Al2InN3 (Imm2, no. 44), biaxial ε∥ = +2.4%, (001) plane by PET-MAD-S 1.6 (machine-learned potential) => lattice thermal conductivity (κxx + κyy + κzz)/3 at 300 K 68.68 W/(m·K), mean phonon thermal conductivity κph at 300 K, excluding phonon-isotope scattering 68.98 W/(m·K)
wurtzite BeO (P63mc) by r2SCAN meta-GGA => lattice thermal conductivity (κxx + κyy + κzz)/3 at 300 K 375.1 W/(m·K), in-plane (⊥ c) lattice thermal conductivity at 300 K 377.0 W/(m·K), κph ∥ c at 300 K 371.3 W/(m·K), mean phonon thermal conductivity κph at 300 K, excluding phonon-isotope scattering 383.9 W/(m·K) [measured: thermal conductivity 270 W/(m K) (ceramic, 323 K, 99.5% BeO), thermal conductivity 370 W/(m K) (bromellite, in the basal plane)]
Zn2CdO3 (Imm2, no. 44) by DFT (PBEsol) (remark: doubtful: differences from other cells or methods may come from unequal k-meshes, smearings or other settings) => lattice thermal conductivity (κxx + κyy + κzz)/3 at 300 K 16.03 W/(m·K), mean phonon thermal conductivity κph at 300 K, excluding phonon-isotope scattering 16.84 W/(m·K)
yttrium tantalate (YTaO4) (I41/amd, no. 141) by DFT (PBEsol) => lattice thermal conductivity (κxx + κyy + κzz)/3 at 300 K 2.870 W/(m·K), in-plane (⊥ c) lattice thermal conductivity at 300 K 2.756 W/(m·K), κph ∥ c at 300 K 3.096 W/(m·K), mean phonon thermal conductivity κph at 300 K, excluding phonon-isotope scattering 2.870 W/(m·K)
Zn4SO3 (P-43m, no. 215) by DFT (PBEsol) (remark: doubtful) => lattice thermal conductivity (κxx + κyy + κzz)/3 at 300 K 19.55 W/(m·K)
ordered Mg0.75Zn0.25Se (R-3m, no. 166), at 7.5 gigapascals by PET-OMat-S (machine-learned potential) => lattice thermal conductivity (κxx + κyy + κzz)/3 at 300 K 3.185 W/(m·K), in-plane (⊥ c) lattice thermal conductivity at 300 K 3.071 W/(m·K), κph ∥ c at 300 K 3.414 W/(m·K), mean phonon thermal conductivity κph at 300 K, excluding phonon-isotope scattering 3.240 W/(m·K)
rock salt barium selenide by PET-OMAD-S (machine-learned potential) => lattice thermal conductivity (κxx + κyy + κzz)/3 at 300 K 6.178 W/(m·K), mean phonon thermal conductivity κph at 300 K, excluding phonon-isotope scattering 6.278 W/(m·K)
Al2CuAgS4 (I-42m, no. 121) by DFT (PBEsol) (remark: doubtful: two programs disagree under PBEsol) => lattice thermal conductivity (κxx + κyy + κzz)/3 at 300 K 3.566 W/(m·K), in-plane (⊥ c) lattice thermal conductivity at 300 K 4.281 W/(m·K), κph ∥ c at 300 K 2.136 W/(m·K), mean phonon thermal conductivity κph at 300 K, excluding phonon-isotope scattering 3.581 W/(m·K)
silica (SiO2) (I4/m, no. 87) by PET-OMat-S (machine-learned potential) => lattice thermal conductivity (κxx + κyy + κzz)/3 at 300 K 39.35 W/(m·K), in-plane (⊥ c) lattice thermal conductivity at 300 K 26.32 W/(m·K), κph ∥ c at 300 K 65.43 W/(m·K), mean phonon thermal conductivity κph at 300 K, excluding phonon-isotope scattering 39.70 W/(m·K) [measured: SiO2 (amorphous, fused silica): thermal conductivity 1.4 W/(m K) (bulk); SiO2 (quartz, P3121): thermal conductivity 0.0621 W/(cm K) (single crystal, in the basal plane, 300 K, recommended values, high purity); SiO2 (α-quartz, P3121): thermal conductivity 12 W/(m K) (along c, 273 K)]
zinc-blende GaSb (F-43m) by r2SCAN meta-GGA => lattice thermal conductivity (κxx + κyy + κzz)/3 at 300 K 37.88 W/(m·K), mean phonon thermal conductivity κph at 300 K, excluding phonon-isotope scattering 38.87 W/(m·K) [measured: thermal conductivity 0.33 W/(cm K) (cubic, 300 K)]
ZnMg5O6 (P-4m2, no. 115) by PET-OMAD-S (machine-learned potential) => lattice thermal conductivity (κxx + κyy + κzz)/3 at 300 K 25.08 W/(m·K), in-plane (⊥ c) lattice thermal conductivity at 300 K 23.39 W/(m·K), κph ∥ c at 300 K 28.45 W/(m·K), mean phonon thermal conductivity κph at 300 K, excluding phonon-isotope scattering 26.54 W/(m·K)
2H-WSe2 (P63/mmc), +1.5% uniaxial strain along [11-20] by PET-OMAD-S+D3(BJ) (machine-learned potential) => lattice thermal conductivity (κxx + κyy + κzz)/3 at 300 K 41.81 W/(m·K), in-plane (⊥ c) lattice thermal conductivity at 300 K 60.04 W/(m·K), κph ∥ c at 300 K 5.346 W/(m·K), mean phonon thermal conductivity κph at 300 K, excluding phonon-isotope scattering 45.75 W/(m·K) [measured: unstrained WSe2 (P63/mmc): thermal conductivity 2.45 W/(m K) (along c, 295 K, time-domain thermoreflectance), thermal conductivity 40 W/(m K) (in the basal plane, 295 K, time-domain thermoreflectance)]
ordered BaSe0.5Te0.5 (P4/mmm, no. 123) by PET-OMat-S (machine-learned potential) => lattice thermal conductivity (κxx + κyy + κzz)/3 at 300 K 2.377 W/(m·K), in-plane (⊥ c) lattice thermal conductivity at 300 K 2.449 W/(m·K), κph ∥ c at 300 K 2.231 W/(m·K), mean phonon thermal conductivity κph at 300 K, excluding phonon-isotope scattering 2.398 W/(m·K)
ordered MgS0.5Se0.5 (P-4m2, no. 115), biaxial ε∥ = +1.5%, (100) plane by PET-MAD-S 1.6 (machine-learned potential) => lattice thermal conductivity (κxx + κyy + κzz)/3 at 300 K 20.91 W/(m·K), in-plane (⊥ c) lattice thermal conductivity at 300 K 22.67 W/(m·K), κph ∥ c at 300 K 17.39 W/(m·K), mean phonon thermal conductivity κph at 300 K, excluding phonon-isotope scattering 22.52 W/(m·K)
MgZnO2 (P4/nmm), 4 + 4 superlattice by r2SCAN meta-GGA => lattice thermal conductivity (κxx + κyy + κzz)/3 at 300 K 10.84 W/(m·K), in-plane (⊥ c) lattice thermal conductivity at 300 K 11.55 W/(m·K), κph ∥ c at 300 K 9.413 W/(m·K), mean phonon thermal conductivity κph at 300 K, excluding phonon-isotope scattering 11.06 W/(m·K)
CuBa2LiSb2 (P-6m2, no. 187) by DFT (PBEsol) (remark: doubtful: two programs disagree under PBEsol) => lattice thermal conductivity (κxx + κyy + κzz)/3 at 300 K 2.378 W/(m·K), in-plane (⊥ c) lattice thermal conductivity at 300 K 2.542 W/(m·K), κph ∥ c at 300 K 2.050 W/(m·K), mean phonon thermal conductivity κph at 300 K, excluding phonon-isotope scattering 2.412 W/(m·K)
ordered AlP0.75Sb0.25 (Amm2, no. 38), [100] axis strained uniaxially by -3.6% by PET-OMAD-S (machine-learned potential) => lattice thermal conductivity (κxx + κyy + κzz)/3 at 300 K 25.43 W/(m·K), mean phonon thermal conductivity κph at 300 K, excluding phonon-isotope scattering 25.69 W/(m·K)
CuAu-ordered Ga0.5Al0.5N, at 12 gigapascals by PET-OMat-S (machine-learned potential) => lattice thermal conductivity (κxx + κyy + κzz)/3 at 300 K 179.3 W/(m·K), in-plane (⊥ c) lattice thermal conductivity at 300 K 198.3 W/(m·K), κph ∥ c at 300 K 141.3 W/(m·K), mean phonon thermal conductivity κph at 300 K, excluding phonon-isotope scattering 197.2 W/(m·K)
Ca4NaB3N6 (Im-3m, no. 229) by r2SCAN meta-GGA => lattice thermal conductivity (κxx + κyy + κzz)/3 at 300 K 3.635 W/(m·K), mean phonon thermal conductivity κph at 300 K, excluding phonon-isotope scattering 3.651 W/(m·K)
Cd2MgS3 (P-3m1, no. 164), biaxial ε∥ = -1%, (0001) plane by PET-OMAD-S (machine-learned potential) => lattice thermal conductivity (κxx + κyy + κzz)/3 at 300 K 2.064 W/(m·K), in-plane (⊥ c) lattice thermal conductivity at 300 K 2.132 W/(m·K), κph ∥ c at 300 K 1.927 W/(m·K), mean phonon thermal conductivity κph at 300 K, excluding phonon-isotope scattering 2.072 W/(m·K)
kesterite CZTS, [001] axis strained uniaxially by -3% by PET-OMat-S+D3(BJ) (machine-learned potential) => lattice thermal conductivity (κxx + κyy + κzz)/3 at 300 K 9.453 W/(m·K), in-plane (⊥ c) lattice thermal conductivity at 300 K 9.608 W/(m·K), κph ∥ c at 300 K 9.142 W/(m·K), mean phonon thermal conductivity κph at 300 K, excluding phonon-isotope scattering 9.623 W/(m·K) [measured: unstrained Cu2ZnSnS4 (I-4): thermal conductivity 4.72 W/(m K) (300 K), thermal conductivity 5.1 W/(m K) (single crystal, 295 K, 3-omega method)]
MgCN2 (R-3m) by DFT (PBEsol) => lattice thermal conductivity (κxx + κyy + κzz)/3 at 300 K 23.59 W/(m·K), in-plane (⊥ c) lattice thermal conductivity at 300 K 22.20 W/(m·K), κph ∥ c at 300 K 26.39 W/(m·K)
BaCu2O2 (I41/amd), at 6 GPa by PET-MAD-S 1.6 (machine-learned potential) => lattice thermal conductivity (κxx + κyy + κzz)/3 at 300 K 2.075 W/(m·K), in-plane (⊥ c) lattice thermal conductivity at 300 K 2.308 W/(m·K), κph ∥ c at 300 K 1.609 W/(m·K), mean phonon thermal conductivity κph at 300 K, excluding phonon-isotope scattering 2.081 W/(m·K)
ZnLi4As2 (R-3m, no. 166) by r2SCAN meta-GGA => lattice thermal conductivity (κxx + κyy + κzz)/3 at 300 K 4.239 W/(m·K), in-plane (⊥ c) lattice thermal conductivity at 300 K 4.499 W/(m·K), κph ∥ c at 300 K 3.719 W/(m·K), mean phonon thermal conductivity κph at 300 K, excluding phonon-isotope scattering 4.295 W/(m·K)
NbLi3S4 (P-43m, no. 215) by DFT (PBEsol) (remark: doubtful: two programs disagree under PBEsol) => lattice thermal conductivity (κxx + κyy + κzz)/3 at 300 K 1.930 W/(m·K), mean phonon thermal conductivity κph at 300 K, excluding phonon-isotope scattering 1.930 W/(m·K)
ceria (CeO2) (Fm-3m, no. 225), biaxial ε∥ = -0.8%, (001) plane by PET-OMat-S (machine-learned potential) => lattice thermal conductivity (κxx + κyy + κzz)/3 at 300 K 13.38 W/(m·K), in-plane (⊥ c) lattice thermal conductivity at 300 K 13.03 W/(m·K), κph ∥ c at 300 K 14.09 W/(m·K), mean phonon thermal conductivity κph at 300 K, excluding phonon-isotope scattering 13.40 W/(m·K) [measured: unstrained CeO2 (Fm-3m): thermal conductivity 11.5 W/(m K) (ceramic, 310.9 K, bulk density 6.20 g/cm3), thermal conductivity 10.8 W/(m K) (300 K); unstrained CeO2 (cubic, Fm-3m): thermal conductivity 12.1 W/(m K)]
yttrium orthovanadate (YVO4) (I41/amd, no. 141), [001] axis strained uniaxially by +1.5% by PET-OMAD-S (machine-learned potential) => lattice thermal conductivity (κxx + κyy + κzz)/3 at 300 K 6.333 W/(m·K), in-plane (⊥ c) lattice thermal conductivity at 300 K 5.302 W/(m·K), κph ∥ c at 300 K 8.394 W/(m·K), mean phonon thermal conductivity κph at 300 K, excluding phonon-isotope scattering 6.342 W/(m·K) [measured: unstrained YVO4 (I41/amd): thermal conductivity 12.1 W/(m K) (along c, 295 K, quasi-one-dimensional flash method), thermal conductivity 8.9 W/(m K) (in the basal plane, 295 K, quasi-one-dimensional flash method)]
B4AsP3 (P63mc, no. 186) by PET-MAD-S 1.6 (machine-learned potential) => lattice thermal conductivity (κxx + κyy + κzz)/3 at 300 K 260.8 W/(m·K), in-plane (⊥ c) lattice thermal conductivity at 300 K 268.1 W/(m·K), κph ∥ c at 300 K 246.2 W/(m·K), mean phonon thermal conductivity κph at 300 K, excluding phonon-isotope scattering 271.8 W/(m·K)
AlB3N4 (P-4m2, no. 115), [110] axis strained uniaxially by +3% by PET-OMat-S (machine-learned potential) => lattice thermal conductivity (κxx + κyy + κzz)/3 at 300 K 171.2 W/(m·K), in-plane (⊥ c) lattice thermal conductivity at 300 K 201.6 W/(m·K), κph ∥ c at 300 K 110.4 W/(m·K), mean phonon thermal conductivity κph at 300 K, excluding phonon-isotope scattering 190.3 W/(m·K)
B3 magnesium sulfide by DFT (PBEsol) => lattice thermal conductivity (κxx + κyy + κzz)/3 at 300 K 33.36 W/(m·K), mean phonon thermal conductivity κph at 300 K, excluding phonon-isotope scattering 34.79 W/(m·K)
Ta2O5 (Pmmn) by r2SCAN meta-GGA (remark: doubtful: two programs disagree under PBEsol) => lattice thermal conductivity (κxx + κyy + κzz)/3 at 300 K 12.23 W/(m·K), mean phonon thermal conductivity κph at 300 K, excluding phonon-isotope scattering 12.24 W/(m·K) [measured: Ta2O5 (phase not stated): thermal conductivity 0.12 W/(m K) (cross-plane, 0.5-2.0 um sputtered film on silicon)]
Zn3S2Se (P-4m2, no. 115) by PET-OMat-S (machine-learned potential) => lattice thermal conductivity (κxx + κyy + κzz)/3 at 300 K 12.92 W/(m·K), in-plane (⊥ c) lattice thermal conductivity at 300 K 13.46 W/(m·K), κph ∥ c at 300 K 11.85 W/(m·K), mean phonon thermal conductivity κph at 300 K, excluding phonon-isotope scattering 13.47 W/(m·K)